Calculated properties

Formula, Space group, System, Method, Remark, Result, measured
triclinic niobium(V) bromide, P-1, structure from r2SCAN with the rVV10 vdW correction, G₀W₀@r2SCAN, -, calculated band gap E_g 2.97 eV, NbBr5 (phase not stated): band gap = 2.0 eV
1T-platinum disulphide, -, -, LDA, without LO-TO splitting, top zone-centre optical mode 336 cm-1, "PtS2 (P-3m1): highest zone-centre phonon = 343 cm⁻¹ (film, Raman)"
Be4B, P4/nmm, -, r2SCAN+D3, -, compression modulus 145 GPa, "bulk modulus = 123 GPa (298 K, adiabatic)"
rock salt calcium monosulfide, -, -, vdW-DF3-opt2, -, calculated smallest direct gap 3.07 eV, smallest direct gap = 5.34 eV